Calculated properties

At the DFT-HSE06 level, Be3HgZn2Te6 [P3m1] shows a theoretical max. energy gap near E<sub>F</sub> of 1.537 eV and a theoretical E<sub>LUMO</sub> − E<sub>HOMO</sub> of 1.537 eV. According to optB88-vdW, a S dopant on an O site (S<sub>O</sub>) (site 2 of 3) in NaGeSbO<sub>5</sub> [C2/c] (substitution level 1/20) has a theoretical max. energy gap near E<sub>F</sub> of 1.718 eV and a theoretical E<sub>LUMO</sub> − E<sub>HOMO</sub> of 1.718 eV. At the vdW-DF2 level, InGaSe<sub>2</sub> [R3m] shows a theoretical max. energy gap near E<sub>F</sub> of 0.212 eV and a theoretical E<sub>LUMO</sub> − E<sub>HOMO</sub> of 0.212 eV. According to DFT (LDA), a Li dopant on a C site (Li<sub>C</sub>) in SiC<sub>2</sub>N<sub>4</sub> [Pn-3m] (substitution level 1/16) has a theoretical max. energy gap near E<sub>F</sub> of 3.139 eV and a theoretical E<sub>LUMO</sub> − E<sub>HOMO</sub> of 0.000 eV. At the evGW0@r2SCAN level, a neutral Al antisite on the Ga site (Al<sub>Ga</sub>) in Li<sub>3</sub>AlGa<sub>2</sub>O<sub>6</sub> [C2/m] (simulation box of 36 atoms) shows a theoretical max. energy gap near E<sub>F</sub> of 7.650 eV and a theoretical E<sub>LUMO</sub> − E<sub>HOMO</sub> of 7.650 eV. According to r2SCAN+D3(BJ), LiGaSi<sub>2</sub>O<sub>6</sub> [C2/c] has a theoretical max. energy gap near E<sub>F</sub> of 5.476 eV and a theoretical E<sub>LUMO</sub> − E<sub>HOMO</sub> of 5.476 eV. According to DFT-HSE06, Tl<sub>4</sub>Br<sub>3</sub>At [Cmmm] has a theoretical max. energy gap near E<sub>F</sub> of 2.510 eV and a theoretical E<sub>LUMO</sub> − E<sub>HOMO</sub> of 2.510 eV. According to DFT-HSE06, chalcopyrite CuBSe<sub>2</sub> has a theoretical max. energy gap near E<sub>F</sub> of 2.424 eV and a theoretical E<sub>LUMO</sub> − E<sub>HOMO</sub> of 2.424 eV. At the DFT-HSE06 level, a neutral O vacancy (5-fold site) in Ba2CuWO6 [I4/mmm] (30-atom cell) shows a theoretical max. energy gap near E<sub>F</sub> of 0.443 eV, a theoretical E<sub>LUMO</sub> − E<sub>HOMO</sub> of 0.000 eV, a total magnetization of the cell of 1 μ_B and a largest local spin magnetic moment μ<sub>spin</sub> of 0.369 μ_B. According to DFT-r2SCAN, a Zr dopant on a Ti site (Zr<sub>Ti</sub>) in Ti<sub>2</sub>MnF<sub>9</sub> [P-3m1] (doped with 16.7% zirconium) has a theoretical max. energy gap near E<sub>F</sub> of 1.262 eV and a theoretical E<sub>LUMO</sub> − E<sub>HOMO</sub> of 0.102 eV. At the DD-r2SCANH level, a neutral In vacancy (V<sub>In</sub>) (site 2 of 2) in In<sub>3</sub>AlP<sub>4</sub> [I-42m] (simulation box of 32 atoms) shows a theoretical max. energy gap near E<sub>F</sub> of 1.408 eV and a theoretical E<sub>LUMO</sub> − E<sub>HOMO</sub> of 0.000 eV. When In3AlP4 (alloy, P63mc) is measured, the band gap is 2.05 eV (nanostructure, 300 K, cathodoluminescence). According to DFT-PBEsol, W incorporated on the Ba sublattice (WBa) in Ba2LaRuO6 [R-3] (1 in 8) (remark: not the ground state; doubtful) has a theoretical max. energy gap near E<sub>F</sub> of 0.328 eV. At the DFT-HSE06 level, a neutral Sn antisite on the Si site (Sn<sub>Si</sub>) (site 5 of 7) in Si<sub>7</sub>Ge<sub>4</sub>Sn<sub>3</sub> [Cm] (simulation box of 42 atoms) shows a theoretical max. energy gap near E<sub>F</sub> of 0.732 eV and a theoretical E<sub>LUMO</sub> − E<sub>HOMO</sub> of 0.732 eV. At the mBEEF level, a H dopant on an O site (H<sub>O</sub>) in KTaO<sub>3</sub> [Pm-3m] (substitution level 1/24) shows a theoretical max. energy gap near E<sub>F</sub> of 2.587 eV and a theoretical E<sub>LUMO</sub> − E<sub>HOMO</sub> of 0.000 eV. Experimentally, undoped KTaO3 (cubic perovskite, Pm-3m) has a band gap of 3.65 eV (77 K, second of two analyses of same data, Faraday effect). According to DD-PBE0, a Mg dopant on a W site (Mg<sub>W</sub>) in WO<sub>3</sub> [P-42<sub>1</sub>m] (substitution level 1/8) (remark: doubtful: the moment doesn't fit the electron count, so bands are partly filled on this k-mesh) has a theoretical max. energy gap near E<sub>F</sub> of 1.316 eV, a theoretical E<sub>LUMO</sub> − E<sub>HOMO</sub> of 0.000 eV, a total magnetization of the cell of 3 μ_B and a largest local spin magnetic moment μ<sub>spin</sub> of 1.264 μ_B. When undoped WO3 (phase not stated) is measured, the band gap is 2.8 eV (orthorhombic). According to DFT-HSE06, an I dopant on a S site (I<sub>S</sub>) (site 2 of 2) in Cd<sub>2</sub>Zn<sub>2</sub>S<sub>3</sub>Se [Amm2] (substitution level 1/12) has a theoretical max. energy gap near E<sub>F</sub> of 1.855 eV and a theoretical E<sub>LUMO</sub> − E<sub>HOMO</sub> of 0.000 eV.